Simulation summary

DFT-PBEsol gives hexagonal diamond (C) ((0001) biaxial strain, ε = +1%) a volume of 5.7 Å³ per atom. Experiment gives unstrained C (P63/mmc) a volume of 5.56 Å³/atom (diffraction).